| Compound | Symmetry | Case | Theory | Remark | Result | experimental value |
|---|---|---|---|---|---|---|
| RbKLaYO4 | P2/m | - | DFT-LDA | - | computed E_g 3.12 eV | - |
| orthorhombic KRbH2I4 | I222, No. 23 | - | r2SCAN meta-GGA | - | formation enthalpy -0.98 eV/atom | - |
| tetragonal Au2RhSc | P4/mmm, No. 123 | uniaxial strain ∥ [110]: -3% | AM05 | - | D(E) averaged from about 0.2 eV below to about 0.2 eV above E_F 0.121 states/eV per atom; uniaxial stress (tension positive) -7.287 GPa | - |
| RhAu2Zn4 | I4/mmm | - | DFT (PBEsol) | - | formation enthalpy -0.28 eV/atom | - |
| cubic Cu4PdTa | F-43m, No. 216 | - | DFT (PBEsol) | - | intrinsic resistivity at 300 K 40.6 micro-ohm cm | - |
| hexagonal WMoS4 | P-6m2, No. 187 | - | GFN1-xTB (tight binding) | doubtful: it relaxed to a cell whose proportions differ from the given one's by over 8% | highest Γ-point phonon frequency of the simulation cell 444.9 cm⁻¹ | - |
| tetragonal indium(III) arsenate (InAsO4) | I41/a, No. 88 | - | DFT-LDA | - | G_Hill 57.43 GPa; VRH Young's modulus 155.5 GPa; stiffness matrix element C11 325.2 GPa; stiffness matrix element C12 155.6 GPa; stiffness matrix element C13 125.9 GPa | - |
| tetragonal InBiO2S | P4mm, No. 99 | - | DFT-LDA | - | mean atomic volume 17.9 Å^3/atom | - |
| trigonal CuNiSb2 | P-3m1, No. 164 | ε_biax = +2% in the (11-20) plane | CHGNet 0.3.0 (machine-learned potential) | - | elastic strain energy 3.093 meV atom⁻¹; half-trace of the in-plane stress tensor (compression negative) 1.321 GPa | - |
| CdZn2S2Se | Imm2 | - | r2SCAN meta-GGA | - | lattice parameter a 3.951 Å; lattice parameter b 3.981 Å; c lattice constant 17.09 Å; theoretical density 4.773 g cm⁻³; average nearest-neighbor distance ⟨d_NN⟩ 2.400 Å | - |
| orthorhombic Ag5Pt | Cmmm, No. 65 | - | vdW-DF-cx | - | computed E_g 0.00 eV | - |
| Ti2PtPdIn2 | P-6m2 | - | MACE-MPA-0 (machine-learned potential) | - | bulk modulus B 119 GPa | - |
| In4PAsSb2 | Pmm2 | -0.5% biaxial strain in the (001) plane | r2SCAN meta-GGA | - | min. optical phonon freq. at Γ (imag. as negative) 36.46 cm⁻¹ | - |
| monoclinic Zn2CdMgTe3S | Cm, No. 8 | - | r2SCAN meta-GGA | - | theoretical density 4.925 g cm⁻³; average nearest-neighbor distance ⟨d_NN⟩ 2.536 Å; lattice parameter a 8.678 Å; lattice parameter b 8.569 Å; c lattice constant 6.188 Å; angle β between the conventional lattice vectors a and c 90.27 deg | - |
| scheelite-type hafnium germanate | - | +2.4% (001) biaxial strain, out-of-plane dimension fixed | DFT (PBEsol) | - | elastic strain energy 20.99 meV atom⁻¹; half-trace of the in-plane stress tensor (compression negative) 12.92 GPa | - |
| half-Heusler SnPdHf | - | ε_biax = -2.4% in the (111) plane | DFT (PBEsol) | - | mean atomic volume 20.1 Å^3/atom | unstrained SnPdHf (F-43m): volume 20.83 Å³/atom (diffraction) |
| tetragonal AuPt2 | I4/mmm, No. 139 | - | PET-OMat-S (machine-learned potential) | - | mean atomic volume 16.3 Å^3/atom | - |
| orthorhombic VSnHf2O8 | Cmm2, No. 35 | - | PET-OMat-S (machine-learned potential) | without LO-TO splitting | ω_max(Γ) 764 cm⁻¹ | - |
| orthorhombic InGaNAs | Pmn21, No. 31 | - | PET-OMat-S (machine-learned potential) | - | mean atomic volume 19.4 Å^3/atom | - |
| tetragonal HgZnBe2S4 | P-42m, No. 111 | ε_biax = -1% in the (001) plane | HSE06 hybrid DFT | - | min. optical phonon freq. at Γ (imag. as negative) 69.75 cm⁻¹ | - |
| trigonal CuAgF6 | P312, No. 149 | under +2.4% shear between [11-20] and [1-100] | r2SCAN meta-GGA | - | net magnetic moment μ 0.00 μ_B/atom | - |
| Cd3Zn2S4Se | R3m | - | AM05 | - | harmonic average of the effective mass of holes over crystal directions 0.354 mₑ | - |
| rhombohedral Li3Cs3P2 | R-3m, No. 166 | lattice fixed to that of Cs3Li3As2 | DD-r2SCANH | - | computed direct gap E_g,dir 2.804 eV | - |
| cubic BiK2Cs | Fm-3m, No. 225 | - | r2SCAN meta-GGA | - | computed direct gap E_g,dir 0.956 eV | - |